First-principles data

CdZnGeO₄ in Pmma / DFT (PBE) / density 6.130 g/cm3 / average nearest-neighbor distance ⟨dNN⟩ 1.975 Å / a 6.125 Å / b 3.145 Å / lattice constant c 8.842 Å / Ge–neighbour distance averaged over the 6 closest atoms 1.991 Å
GaS in P6̄m2 / r²SCAN+rVV10 / calculated VBM–CBM gap 1.81 eV [experimental value: GaS (P63/mmc): band gap 2.53 eV]
Au₂S₃ in Fdd2, (010) facet, 3.6 Å slab / HSE06@PBE (remark: doubtful: the step to a band edge, which was taken from another method's bands, may not hold here) / calculated smallest direct gap 0.192 eV
MnB₂ in P6/mmm / revPBE (remark: not the ground state) / density of states N(E) averaged over approximately EF ± 0.4 eV 0.367 states/eV per atom / degree of spin polarisation around EF 4.83 % / largest atomic spin magnetic moment 2.020 Bohr magnetons [experimental value: ordered moment 2.6 μB (powder, for Mn, neutron diffraction)]
InGaS₂ in Pmn2₁, neutral S vacancy (next to 1 Ga and 2 In), 32-atom host supercell / DFT (PBEsol) / calculated largest energy gap near the Fermi level 0.679 eV / calculated energy separation between the highest filled and lowest empty states 0.679 eV
B2CTe in R3m, sheet, 1 layer / DFT (PBEsol) / density of states N(E) averaged over approximately EF ± 0.2 eV 0.397 states/eV per atom
LaRhSi3 in I4mm / DFT (PBEsol) / a 4.239 Å / lattice constant c 9.795 Å [experimental value: a = 4.269, c = 9.829 Å (BaNiSn3 type, powder x-ray diffraction)]
YScN₂ in P4/mmm, (110) facet, 4.7 Å slab / PET-MAD-S 1.6 (machine-learned potential) / γ_surf 1.06 J m-2